First-principles data

Calculations on TmAgTe2 (I-42d) with HSE06 (remark: 4f levels left out) yield a calculated band gap of 2.5 eV. Calculations on Nb$_3$CoS$_6$ (P6$_3$22, No. 182) with r²SCAN yield a calculated density of 5.03 g/cm^3, an E$_{hull}$ (compound itself excluded from the hull) of -13 meV/atom, a cohesive energy of 5.38 eV per atom and a total DOS at the Fermi energy of 0.34 per eV per atom. In the lab, it shows a density of 5.14 g/cm³ (X-ray). With PBE, we obtain for Mg$_2$Si (P-62m, No. 189) a magnetic moment of 0.0 μ_B/atom. With HSE06, we obtain for RbSbO$_2$F$_2$ (P4/mbm, No. 127) a ΔE$_f$ of -2.1 eV per atom. With HSE06, we obtain for Lu$_4$B$_2$O$_9$ (P2$_1$/c, No. 14) a calculated band gap of 6.5 eV. Calculations on AlTlSe$_2$ (I4/mcm, No. 140) with r2SCAN+rVV10 yield a calculated density of 6.25 g/cm^3, an E$_{hull}$ (compound itself excluded from the hull) of -71 meV/atom and a cohesive energy of 3.75 eV per atom. Calculations on anti-K2NiF4-type Bi$_2$Ba$_4$O with r²SCAN yield a calculated density of 6.21 g/cm^3, an E$_{hull}$ (compound itself excluded from the hull) of 6 meV/atom and a cohesive energy of 3.92 eV per atom. With r²SCAN, we obtain for tetragonal Mn2FeGa (I-4m2) a magnetic moment of 0.2 μ_B/atom. Experiment gives Mn2FeGa (tetragonal Heusler (D0_22-type), I4/mmm) a saturation moment per atom of 0.1775 μB (5 K, magnetometry).